DFT results

Sr₄Cd in Pm3̄m / DFT (LDA) / volume per atom 47.9 Å^3/atom
ZrSc₂Pt₃Pd₃In₃ in Imm2, biaxial ε∥ = +1%, (100) plane / PET-MAD-S 1.6 (machine-learned potential) / volume per atom 17.8 Å^3/atom
LaRuNAs in P4/nmm / DFT-PBEsol / volume per atom 16.9 Å^3/atom
BeCd₄Se₃Te₂ in Imm2, 2 GPa / DFT-r2SCAN / volume per atom 27.6 Å^3/atom
Be2CdZnTe2Se2 in Pmm2 / DFT-PBEsol / volume per atom 23.4 Å^3/atom
ZrNi₂In₃ in P6/mmm / r2SCAN+rVV10 / volume per atom 18.1 Å^3/atom
NiAs-type SnCu, biaxial ε∥ = +1%, (0001) plane / DFT-PBEsol / volume per atom 18.5 Å^3/atom; vs expt.: unstrained SnCu (P63/mmc): volume 19.33 Å³/atom (diffraction)
Mg3Zn2 in Immm / rMS-RPBEl / volume per atom 19.8 Å^3/atom
Na₃EuBi₂S₆ in C2/m / DFT-r2SCAN / volume per atom 23.9 Å^3/atom
SrCu₃Si₂ in P6/mmm / SevenNet-0 (machine-learned potential) / volume per atom 16.3 Å^3/atom
PbCdSn₂Se₄ in C2/m, biaxial ε∥ = +1.5%, (010) plane / DFT-PBEsol / volume per atom 26.4 Å^3/atom
tetragonal AgInS₂, -1% [100] uniaxial strain / SevenNet-0 (machine-learned potential) / volume per atom 25.3 Å^3/atom; vs expt.: unstrained AgInS2 (I-42d): volume 24.16 Å³/atom (diffraction)
Ag2S3 in Fdd2 / DFT-HSE06 (remark: doubtful: it relaxed to a cell whose proportions differ from the given one's by over 8%) / volume per atom 25.6 Å^3/atom
MgRuGa in Pmmm / optB88-vdW / volume per atom 18.3 Å^3/atom
VRuPt₂ in P4/mmm / DFT-PBEsol / volume per atom 13.9 Å^3/atom
TaPdAl in I4mm / DFT-r2SCAN / volume per atom 15.4 Å^3/atom
BaAg₂Se₂ in I4₁/amd / PET-OMat-S (machine-learned potential) / volume per atom 30.7 Å^3/atom
In₂GaBP₃Sb in Amm2 / r2SCAN+SOC / volume per atom 22.3 Å^3/atom
PtSSe in P3m1, 6 GPa / r2SCAN+D3(BJ) / volume per atom 17.5 Å^3/atom
CdHg₄Se₃Te₂ in Imm2, biaxial ε∥ = +0.8%, (001) plane / DFT-r2SCAN / volume per atom 31.9 Å^3/atom
BaSrZnAg in F-43m / DFT-r2SCAN / volume per atom 31.8 Å^3/atom
Na₃InI₂Cl₄ in P1̄ / DFT-PBEsol / volume per atom 29.1 Å^3/atom
pyrite-type NiS₂ in Pa3̄ / DFT (LDA) / volume per atom 13.7 Å^3/atom; vs expt.: volume 15.32 Å³/atom (295 K, diffraction)
BaMgO2 in P4/nmm / vdW-DF3-opt2 / volume per atom 15.2 Å^3/atom